DFT results

VS2 (P-3m1)
functional: LDA
DOS near EF (about ±0.2 eV): 0.681 states/eV per atom
Fermi velocity averaged over the Fermi surface: 3.451 10⁵ m/s

bixbyite indium oxide (Ia3̄)
functional: LDA
effective mass of electrons: 0.15 m_e
experiment: electron mass 0.3 m_e (cubic)

Hg₂SSe (P3m1), biaxial ε∥ = -1.2%, (0001) plane
functional: PET-MAD-S 1.6 (machine-learned potential)
remark: without LO-TO splitting
highest-frequency Γ mode without LO–TO splitting: 247 1/cm

Y2FeSi3 (P63/mmc)
functional: PBE
length of lattice vector a: 8.057 angstrom
length of lattice vector c: 7.918 angstrom

AlGa₃N₄ (Pm), biaxial ε∥ = -0.75%, (001) plane
functional: PBE
hole effective mass (harmonic mean over directions): 0.538 m_e
strain-induced change in total energy: 1.595 meV per atom
average of the two in-plane principal stresses (tension taken as positive): -2.853 GPa

tantalum disulfide, freestanding sheet, +4% equibiaxial in-plane strain
functional: WC
remark: doubtful
strain-induced change in total energy: 35.39 meV per atom

hcp Sc (P63/mmc)
functional: PBE
remark: without LO-TO splitting
highest-frequency Γ mode without LO–TO splitting: 227 1/cm
experiment: highest zone-centre phonon 230.5 cm⁻¹ (inelastic neutron scattering)

AuVO2 (R-3m), +0.75% uniaxial strain along [0001]
functional: PBE+D3(BJ)
remark: doubtful
length of lattice vector c: 23.50 angstrom

HgPNI₂ (Amm2), under an applied pressure of 3 GPa
functional: LDA
hole effective mass (harmonic mean over directions): 0.705 m_e

SnPb3S4 (Pm-3m)
functional: LDA
remark: without LO-TO splitting
highest-frequency Γ mode without LO–TO splitting: 138 1/cm

hexagonal gadolinium oxide (P3̄m1)
functional: PBEsol
min. optical phonon freq. at Γ (imag. as negative): 102.5 1/cm

FeAuOSe (Cmme)
functional: HSE06
magnetic moment per atom: 0.07 Bohr magnetons per atom

B11 AgTi, biaxial ε∥ = +0.8%, (110) plane
functional: r²SCAN
strain along the (110) plane normal: -1.126 %

CuIrTi₆ (Pm3̄)
functional: PBE
calculated bandgap: 0.00 eV

TiMg₂GeO₆ (R3), biaxial ε∥ = +1.5%, (0001) plane
functional: MACE-MPA-0 (machine-learned potential)
strain-induced change in total energy: 5.636 meV per atom
average of the two in-plane principal stresses (tension taken as positive): 5.736 GPa

cobalt (Fd3̄m)
functional: r²SCAN
min. optical phonon freq. at Γ (imag. as negative): -45.75 1/cm